formula, space group, case, lab value, functional, remark, result
B2 MnNi, Pm-3m, (001)-plane biaxial strain: +1%, -, DFT-LDA, -, N(E) within ~0.2 eV of EF 0.942 states/eV per atom; ⟨vF⟩ 3.032 10⁵ m/s; spin polarisation near the Fermi level -40.11 %; maximum local spin moment 3.280 Bohr magnetons; MAE per atom (> 0 for easy axis) 0.032 meV per atom; K_MCA (> 0 for an easy axis) 0.446 MJ/m³
intermetallic CaScIrPt, Amm2, -, -, vdW-DF-C09, -, average volume per atom 18.7 Å^3/atom
intermetallic AuCu2Ag, I-4m2, -, -, PET-MAD-S 1.6 (machine-learned potential), -, lowest optical-branch frequency at the BZ center (negative for an imaginary mode) 108.3 cm⁻¹
C12H12Br2Cl2CuN2, P-1, -, "volume 12.40 Å³/atom (111 K, diffraction)", rVV10, -, average volume per atom 11.9 Å^3/atom
Zr3SSe3Te2, P3m1, -, -, rev-vdW-DF2, -, average volume per atom 26.3 Å^3/atom
intermetallic Ni3Pd, Imm2, -, -, DFT (PBEsol), -, ρ 10.12 g/cm³; mean distance to the closest neighbouring atom 2.493 Å; length of lattice vector a 2.575 Å; lattice parameter b 8.281 Å; unit cell dimension c 4.350 Å; mean Ni-site bond distance (CN = 12) 2.539 Å
In4Ag3CdLa4Mg4, P-43m, -, -, r2SCAN meta-GGA, -, ρ 6.371 g/cm³; mean distance to the closest neighbouring atom 3.184 Å; length of lattice vector a 7.390 Å; mean Ag-site bond distance (CN = 8) 3.192 Å
D022 NbAl3, I4/mmm, +1% biaxial strain in the (110) plane, -, PBEsol+DMFT, -, largest screened d-shell local moment in the paramagnetic phase 0.030 Bohr magnetons; largest instantaneous d-electron local moment 1.702 Bohr magnetons; m*/m_band 1.086
CdAuF5 (cadmium gold fluoride), P-1, -, -, DFT (PBEsol), -, E_f -1.51 eV atom⁻¹
NiAgF4 (nickel silver fluoride), C2/m, using the PdAgF4 cell parameters, -, DFT (PBEsol), -, N(E) within ~0.2 eV of EF 0.300 states/eV per atom; maximum local spin moment 0.781 Bohr magnetons
Ag5Al6, Immm, on the lattice of Ir5Al6, -, r2SCAN meta-GGA, -, N(E) within ~0.4 eV of EF 0.208 states/eV per atom
Na3VTe4 (sodium vanadium telluride), R3m, -, -, BEEF-vdW, -, single-crystal elastic constant C33 26.35 GPa; single-crystal elastic constant C44 6.99 GPa; Hill-averaged Poisson ratio 0.359; longitudinal acoustic velocity (polycrystalline average) 2.591 km s⁻¹; transverse sound velocity vt of the polycrystalline aggregate 1.214 km s⁻¹; Debye temperature from elastic constants 128.9 K
intermetallic Cu3FePdNi3, P4mm, -, -, HSE06 hybrid DFT, doubtful: the cell isn't fully relaxed, average volume per atom 12.6 Å^3/atom
intermetallic U2Co2Ga, P4/mbm, -, -, rMS-RPBEl, doubtful: it includes the strain energy of another functional's geometry, E_f -0.17 eV atom⁻¹
CrTaN2 (chromium tantalum nitride), Cm, -, -, DFT (PBEsol), -, mean Ta-site bond distance (CN = 6) 2.183 Å
ordered Hg0.4Zn0.6Te, I-4m2, (001)-plane biaxial strain: -1.5%, -, r2SCAN meta-GGA, -, length of lattice vector a 4.370 Å; unit cell dimension c 32.29 Å; ρ 6.652 g/cm³; mean distance to the closest neighbouring atom 2.700 Å; minimum first-shell distance around Te 2.647 Å; maximum first-shell bond length around tellurium 2.820 Å
Al3InAs3P, Amm2, -, -, GFN1-xTB (tight binding), -, average volume per atom 22.7 Å^3/atom
CaGa2Se2Te2, Cccm, +2.4% biaxial strain in the (001) plane, -, HSE06 hybrid DFT, -, maximum first-shell bond length around selenium 2.459 Å; strain perpendicular to the (001) plane -1.227 %
intermetallic UPdSn, P6_3/mmc, -, "UPdSn (GaGeLi type, P63mc): ordered moment 2 μB (for U, approximate value)", DFT (PBEsol), doubtful, maximum local spin moment 2.169 Bohr magnetons
YTaGe (yttrium tantalum germanide), P4/nmm, -, -, r2SCAN+rVV10, -, E_f -0.69 eV atom⁻¹
BaVSbO6, P312, -, -, DFT-LDA, -, CBM effective mass 0.88 m_0
Cu3VSe4 (copper vanadium selenide), Pmn2_1, -, -, HSE12s, -, calculated lowest direct band-gap energy E_dir 1.075 eV
CaLu2O4 (calcium lutetium oxide), Fd-3m, -, CaLu2O4 (Pnma): volume 13.29 Å³/atom (diffraction), SevenNet-0 (machine-learned potential), -, average volume per atom 15.1 Å^3/atom
HfTi2Si3 (hafnium titanium silicide), P-1, -, -, DFT (PBEsol), -, lowest optical-branch frequency at the BZ center (negative for an imaginary mode) 117.7 cm⁻¹